Compound	Symmetry	Case	Method	Remark	Result	observed
NaPbSi	P63/mmc, #194	at the lattice parameters of InPbSi	r2SCAN meta-GGA	-	average distance from each atom to its closest neighbor 3.054 Å; mean distance between the sodium site and the 14 closest atoms 3.358 Å	-
spinel LiV2O4	-	Fd-3m symmetry before optimization	DFT (PBEsol)	doubtful: it includes the strain energy of another functional's geometry	E − E(P21/m) -47.21 meV atom⁻¹	-
CsMnI3	P63/mmc, #194	(0001) in-plane biaxial strain of +2%	DFT (PBE)	-	maximum spin magnetic moment on a single atom 4.228 Bohr magnetons; energy relative to the unstrained structure 1.873 meV atom⁻¹; mean in-plane stress σ_∥ (positive = tensile) 0.388 GPa	unstrained CsMnI3 (P63/mmc): ordered moment = 3.7 μB (powder, for Mn, neutron diffraction)
Ba2TiRuO6	I4/mmm, #139	at the lattice parameters of Sr2TiRuO6	r2SCAN meta-GGA	-	average distance from each atom to its closest neighbor 2.113 Å; mean distance between the barium site and the 12 closest atoms 2.772 Å	-